Calculated properties

Crystal	Space group	System	Functional	Remark	Result	experiment
arsenic(V) fluoride	I4/m, No. 87	-	HSE06@PBE	-	calculated VBM–CBM gap 6.05 eV	-
ferrous aluminate	I4$_1$/amd, No. 141	-	r2SCAN	-	net spin moment 0.00 μB per atom	-
CHf$_3$N$_3$V	Amm2, No. 38	moments aligned ferromagnetically	WC	doubtful: it includes the strain energy of another functional's geometry	E$_{form}$ -1.47 eV per atom	-
Al$_8$Co$_3$Cu$_3$Ni$_2$	Pmm2, No. 25	under 5 GPa pressure	PBEsol	-	net spin moment 0.04 μB per atom	-
AgCuS$_2$	P2$_1$/c, No. 14	+1.5% biaxial strain in (001), no Poisson relaxation	PBE	-	average distance from each atom to its closest neighbor 2.327 Å; shortest S nearest-neighbour distance 2.281 Å; longest S–neighbour distance in the first coordination sphere 2.571 Å	-
HfSSe	P3m1, No. 156	(0001) in-plane biaxial strain of -2.4%	PBE+D3(BJ)	-	strain energy per atom 14.50 meV/atom; mean in-plane stress σ$_∥$ (positive = tensile) -4.080 GPa	-
zinc-blende aluminum monophosphide	-	-	GW (G0W0@PBEsol)	-	calculated VBM–CBM gap 2.32 eV	band gap = 2.52 eV (zincblende, 300 K, indirect)
LuScTa2O8	P2	-1.6% biaxial strain in the (001) plane	PBE	-	a 4.841 Å; cell parameter along the b axis 5.683 Å; unit-cell parameter c 5.272 Å; D$_{calc}$ 8.135 g cm⁻³; average distance from each atom to its closest neighbor 1.971 Å; shortest O nearest-neighbour distance 1.898 Å	-
Si5C3Ge2	Imm2	+3% biaxial strain in the (001) plane	r2SCAN	-	density of states within about 0.2 eV of the Fermi energy 0.066 states/eV per atom; mean in-plane stress σ$_∥$ (positive = tensile) 6.467 GPa	-
MgSn2ZnO4	Pmmm	on the lattice of MgCd2ZnO4	r2SCAN	-	density of states within about 0.2 eV of the Fermi energy 0.262 states/eV per atom	-
CdMgMn$_2$O$_4$	Pm, No. 6	-	PBE	-	density of states within about 0.2 eV of the Fermi energy 0.098 states/eV per atom; spin polarisation in the vicinity of the Fermi level 72.16 %; maximum local spin moment 4.560 Bohr magnetons	-
S$_4$Sn$_2$WZr	P-6m2, No. 187	-	rev-vdW-DF2	-	density of states within about 0.2 eV of the Fermi energy 0.307 states/eV per atom	-
zinc-blende indium monophosphide	-	-	LDA	-	bulk modulus B$_0$ 73 GPa	bulk modulus = 71 GPa (cubic)
NbTe$_4$W	-	2D sheet	r2SCAN	without LO-TO splitting	ω$_{max}$(Γ) 264 cm^-1	-
CGe$_3$	P-4m2, No. 115	-	r2SCAN	-	density of states within about 0.2 eV of the Fermi energy 0.059 states/eV per atom; G$_{VRH}$ 75.85 GPa; polycrystalline Young's modulus (Hill) 183.3 GPa; C$_{11}$ 200.3 GPa; C$_{12}$ 45.47 GPa; C$_{13}$ 63.01 GPa	-
AlAs$_6$In$_5$	P3m1, No. 156	-	RPBE+D3	-	calculated VBM–CBM gap 0.21 eV	-
WMo	Ama2	-1.2% uniaxial strain along [010]	r2SCAN	-	a 5.041 Å; cell parameter along the b axis 7.060 Å; unit-cell parameter c 7.198 Å; D$_{calc}$ 14.51 g cm⁻³; average distance from each atom to its closest neighbor 2.588 Å; shortest W nearest-neighbour distance 2.520 Å	-
HfTiN2	Pmmn	-	PBE	without LO-TO splitting	ω$_{max}$(Γ) 557 cm^-1	-
Cu$_3$Mn	Pmmm, No. 47	-	RPBE	not the ground state; doubtful: it includes the strain energy of another functional's geometry	E$_{form}$ 0.10 eV per atom	-
FPSrZn	P4/nmm, No. 129	-	PBE+D4	-	V/N 18.2 Å3/atom	volume = 18.31 Å³/atom (diffraction)
Hg$_3$MgS$_2$Se$_2$	P3m1, No. 156	-	PBE	-	V/N 27.9 Å3/atom	-
alpha-trizinc diphosphide	P4$_2$/nmc, No. 137	(100) in-plane biaxial strain of +1.5%	r2SCAN	-	calculated VBM–CBM gap 0.58 eV	unstrained Zn3P2 (tetragonal, P42/nmc): band gap = 1.5 eV (direct)
Ge$_2$Se$_2$SnTe	Imm2, No. 44	-	PET-OMat-S (machine-learned potential)	-	min. optical phonon freq. at Γ (imag. as negative) -92.09 cm^-1	-
TaW$_6$	C2/m, No. 12	(001) in-plane biaxial strain of -3.6%	GFN1-xTB (tight binding)	-	V/N 16.0 Å3/atom	-